With PBE, we obtain for cadmium silicon phosphide (CdSiP2) (I-42d, No. 122) a volume of 21.7 Å³/atom. Calculations on Ba4Ag3Ge20 (Pm-3n) with r²SCAN+rVV10 yield a volume of 23.5 Å³/atom. Measurements on it find a volume of 23.59 Å³/atom (diffraction).